Calculated properties

Within GGA-PBEsol, intermetallic AgGaSn [I4mm, #107] is found to have a mean atomic volume of 20.0 A^3/atom.
Within r2SCAN+D3(BJ), Bi3SbTe6 [R3m, #160] is found to have a mean atomic volume of 34.4 A^3/atom.
cubic cesium calcium bromide (6 GPa) was studied in r²SCAN, where its mean atomic volume equals 31.3 A^3/atom.
In the lab, unstrained BaSb2O6 (P-31m) shows a volume of 15.59 Å³/atom (294 K, diffraction). Within CHGNet 0.3.0 (machine-learned potential), barium antimonate [P-31m, #162] ((0001)-plane biaxial strain: +1.2%) is found to have a mean atomic volume of 16.4 A^3/atom.
BiGaO3 (bismuth gallium oxide) [R3c, #161] was studied in GGA-PBEsol, where its mean atomic volume equals 12.1 A^3/atom.
Within GGA-PBE, C2HfSi [P3m1, #156] is found to have a mean atomic volume of 13.3 A^3/atom.
When unstrained MnS (F-43m) is measured, the volume is 21.95 Å³/atom (diffraction). Within GGA-PBE, MnS [P63/mmc] (-3.6% uniaxial strain along [0001]) is found to have a mean atomic volume of 15.8 A^3/atom.
ordered Sn0.2Si0.8C [P3m1, #156] ((0001)-plane biaxial strain: -2.4%) was studied in GFN1-xTB (tight binding), where its mean atomic volume equals 11.2 A^3/atom.